First-principles data

ordered In0.375Al0.625As0.375Sb0.625 (R3m) by PET-OMat-S (machine-learned potential) => volume 29.9 Å³ per atom
NiPt5As (P4/mmm) by r²SCAN+rVV10 => volume 15.3 Å³ per atom
Ni4YSi6 (I-42m) by PET-OMat-S (machine-learned potential) => volume 14.2 Å³ per atom
CuCo4Sc3 (R-3m) by PBEsol => volume 13.4 Å³ per atom
NiCo5Rh4 (P-6m2), uniaxially strained by +3% along [11-20] by PBEsol => volume 12.0 Å³ per atom
ordered Zn0.25Hg0.75S0.25Te0.75 (R3m) by r2SCAN => volume 31.4 Å³ per atom
NbBiO4 (Cmc2_1) by HSE06 => volume 13.9 Å³ per atom [expt.: NbBiO4 (P-1): volume = 13.55 Å³/atom (diffraction)]
Co2W (C2/m), pressure: 12 GPa by PBEsol => volume 11.4 Å³ per atom